Crystal; Symmetry; System; observed; Functional; Remark; Magnetization M [μ_B/atom]
cubic Ru-Co compound Ru₇Co; Im3̄m; -; -; DFT (PBE); -; 0.6
rhombohedral Mg-Gd-Co compound MgGd₃Co₈; R3m; -; -; PBE+U; -; 1.1
monoclinic lithium manganese niobium oxide Li₂Mn₃NbO₈; Cc; -; -; r2SCAN meta-GGA; -; 0.0
Ba2FeNbO6; P4/mmm; +1.5% biaxial strain in the (001) plane; -; DFT (PBE); -; 0.4
rock-salt CrN; Fm-3m; -; -; r2SCAN meta-GGA; not the ground state; 1.5
monoclinic Sc₃MnBC₃; Cm; -; -; DFT-LDA; -; 0.2
monoclinic tungsten vanadium oxide WVO₄; P2₁/c; biaxial ε_∥ = -1.6%, (010) plane; -; DFT (PBE); -; 0.3
Mn2AsPTe6; -; sheet; -; DFT (PBEsol); -; 0.4
cubic barium strontium ruthenium oxide BaSrRu₂O₆; Fm3̄m; -; -; revPBE; -; 0.3
trigonal Mn₂AsBr; P3m1; -; -; optB88-vdW; -; 0.0
trigonal LiMoP₂O₈; P3; -; -; DFT (PBEsol); -; 0.1
VO; I4/mmm; at 8 GPa; -; RPBE; -; 0.0
orthorhombic Fe-Pt-Pd compound Fe₉PtPd₂; Cmmm; [100], [010] shear strain component = +1.8%; -; DFT (PBEsol); -; 2.1
orthorhombic LaCrO₃; -; antiferromagnetic order between adjacent (010) planes; -; PBE+U; -; 0.0
cubic Rh-Co compound RhCo; Pm3̄m; -; -; DFT-LDA; -; 1.5
tetragonal Mn-Fe-Pt compound MnFePt₆; P4/mmm; (100) plane strained biaxially by +1.6%, remaining dimensions unchanged; -; SCAN; -; 1.2
cubic rubidium cobalt fluoride RbCoF₃; Pm3̄m; -; -; RPBE; -; 0.0
tetragonal Fe-Pt-Ni compound FePtNi₃; I4mm; biaxial ε_∥ = +2%, (001) plane; -; DFT (PBEsol); -; 1.0
TiSTe; P-6m2; -; -; TPSS; -; 0.0
monoclinic molybdenum vanadium selenide MoV₃Se₈; C2/m; -; -; DFT (PBEsol); -; 0.3
WMoCo6; P-6m2; at 20 GPa; -; DFT (PBEsol); -; 0.0
inverse spinel Co₂SnO₄; Imma; -; -; r2SCAN meta-GGA; -; 0.0
orthorhombic Mn-Fe-Pd-Ni compound MnFePdNi; Pmm2; -; -; DFT-LDA; -; 1.3
VSSe; -; sheet, +0.5% biaxial strain in its plane; -; DFT-LDA; -; 0.0
MnIr3; Cmcm; +2% biaxial strain in the (001) plane; -; DFT (PBEsol); -; 0.0
cubic titanium silicide TiSi₂; Fm3̄m; -; -; AM05; -; 0.1
tetragonal Fe-Ni compound Fe₃Ni₂; P4/mmm; biaxial ε_∥ = +2%, (001) plane; unstrained Fe0.6Ni0.4 (alloy, Fm-3m): saturation moment per atom = 1.673 μB (5 K, SQUID magnetometry); DFT (PBE); -; 1.8
thortveitite-type Mn₂V₂O₇; -; +2.4% [010] uniaxial strain; -; DFT (PBEsol); -; 0.9
tetragonal strontium ruthenium niobium oxide Sr₂RuNbO₆; I4/m; (001) plane strained biaxially by +1.6%, remaining dimensions unchanged; -; DFT (PBE); -; 0.1
trigonal cesium gold manganese chloride Cs₂AuMnCl₆; P3̄m1; P = 4 GPa; -; DFT (PBEsol); -; 0.4
orthorhombic calcium manganese oxide Ca₃Mn₂O₇; Cmcm; -1.2% [001] uniaxial strain; -; DFT (PBE); -; 0.5
MnPtNi6; Fm-3m; +2.25% uniaxial strain along [001], other dimensions held; -; DFT (PBEsol); -; 0.9